DFT results

Mg2Cd2HgS5 in P1, Cu substituting for Mg (site 2 of 2), 1 in 6 by HSE06 → calculated largest energy gap near the Fermi level 1.056 eV, calculated HOMO-LUMO gap 0.862 eV, net magnetic moment of the simulation cell (spin only) 1 Bohr magnetons, largest on-site spin moment 0.532 Bohr magnetons
Pt2S3Se, substitutional bismuth impurity at the platinum site (Bi_Pt) (site 3 of 3) in a sheet, 1 in 12 by HSE06 → calculated largest energy gap near the Fermi level 1.335 eV, calculated HOMO-LUMO gap 0.000 eV
cubic MgO2, substitutional tantalum impurity at the magnesium site (Ta_Mg), 1 in 8 by DD-RSH-CAM → calculated largest energy gap near the Fermi level 6.712 eV, calculated HOMO-LUMO gap 6.712 eV, net magnetic moment of the simulation cell (spin only) 3 Bohr magnetons, largest on-site spin moment 0.759 Bohr magnetons [expt.: MgO2 (Pa-3): optical gap 4.41 eV (nanostructure, UV-Vis absorption)]
cubic MnK4Cl6 in Im-3m, substitutional bromine impurity at the chlorine site (Br_Cl), 1 in 18 by HSE06 → calculated largest energy gap near the Fermi level 4.449 eV, calculated HOMO-LUMO gap 4.449 eV, net magnetic moment of the simulation cell (spin only) 15 Bohr magnetons, largest on-site spin moment 4.627 Bohr magnetons
trigonal Sn2SrTe3 in P-3m1, neutral oxygen in an interstitial position (O_i), 24-atom cell by r2SCAN → calculated largest energy gap near the Fermi level 0.663 eV, calculated HOMO-LUMO gap 0.663 eV
cubic TiSiO4 in F-43m, substitutional aluminum impurity at the titanium site (Al_Ti), 1 in 4 by HSE06 → calculated largest energy gap near the Fermi level 5.339 eV, calculated HOMO-LUMO gap 0.000 eV, net magnetic moment of the simulation cell (spin only) 0.985 Bohr magnetons, largest on-site spin moment 0.130 Bohr magnetons
monoclinic Pb7S4Se3 in C2/m, substitutional arsenic impurity at the selenium site (As_Se) (site 2 of 2), 1 in 9 by HSE06 (remark: doubtful: the k-mesh, or the interpolation on it, may be too coarse) → calculated largest energy gap near the Fermi level 0.656 eV
monoclinic AlGa2In2N5 in Cm, substitutional germanium impurity at the aluminum site (Ge_Al), 25% Ge by PBEsol → calculated largest energy gap near the Fermi level 0.611 eV, calculated HOMO-LUMO gap 0.000 eV